DFT results

compound & space group & case & functional & result & measured \\
\hline
Ba2LuO6Ru & No. 225 & - & r2SCAN meta-GGA & cell volume per atom 14.3 Å3/atom & volume = 14.15 Å³/atom (diffraction) \\
CGeSi4Sn2 & No. 1 & ordering with Cm symmetry, 33% of pairs unlike & r2SCAN meta-GGA & electronic density of states near the Fermi level (within about 0.4 eV) 0.210 states/eV per atom; E_rel (reference: Cm ordering, 100% unlike pairs) 13.87 meV per atom & - \\
HgPb4Te5 & No. 139 & +1% equibiaxial strain in (001) & r2SCAN meta-GGA & cell volume per atom 34.3 Å3/atom & - \\
CGe4Si & No. 156 & under 15 GPa & DFT (PBEsol) & cell volume per atom 15.8 Å3/atom & - \\
CeCu2Sn2 & No. 139 & - & r2SCAN meta-GGA & electronic density of states near the Fermi level (within about 0.2 eV) 0.342 states/eV per atom; spin polarization ratio near the Fermi energy 15.11 %; largest local magnetic moment (spin contribution) 0.967 Bohr magnetons & - \\
Al4NPSb2 & No. 121 & - & r2SCAN meta-GGA & electronic density of states near the Fermi level (within about 0.4 eV) 0.100 states/eV per atom & - \\
Ag2Al6CoRu & No. 156 & -3.6% (10-10) biaxial strain, out-of-plane dimension fixed & DFT (PBEsol) & electronic density of states near the Fermi level (within about 0.2 eV) 0.333 states/eV per atom; strain energy 42.86 meV per atom; average in-plane normal stress (+ tensile, − compressive) -13.22 GPa & - \\
SiTe & No. 36 & under uniaxial strain of -0.75% in the [001] direction & r2SCAN+rVV10 & mean transverse strain ε_trans 0.086 % & - \\
CoCuO4 & No. 109 & under 4 GPa & HSE03 & largest local magnetic moment (spin contribution) 0.814 Bohr magnetons & - \\
CrMoN4V2 & No. 156 & ordering with P3m1 symmetry, 9% of pairs unlike & DFT-LDA & electronic density of states near the Fermi level (within about 0.4 eV) 0.478 states/eV per atom & - \\
NbCo6Si5 & Cmmm & at 6 GPa & r2SCAN+rVV10 & calculated band gap 0.00 eV & - \\
FeCo9Pt2 & P3m1 & - & r2SCAN meta-GGA & lowest optical-branch frequency at the BZ center (negative for an imaginary mode) -41.82 cm^-1 & - \\